compound, space group, system, theory, volume per atom [Å^3/atom], expt.
AuScBrI3, P1, -, r2SCAN+rVV10, 38.3, -
orthorhombic C4H5NO3, P212121, external pressure of 3 GPa, SevenNet-0+D3(BJ) (machine-learned potential), 7.9, "C4H5NO3 (P212121) at ambient pressure: volume = 9.60 Å³/atom (295 K, diffraction)"
trigonal SrRu2S6, P-31m, -, LAK, 19.9, -
stillwellite-type SrBPO5, -, -, mBEEF, 11.8, volume = 11.75 Å³/atom (diffraction)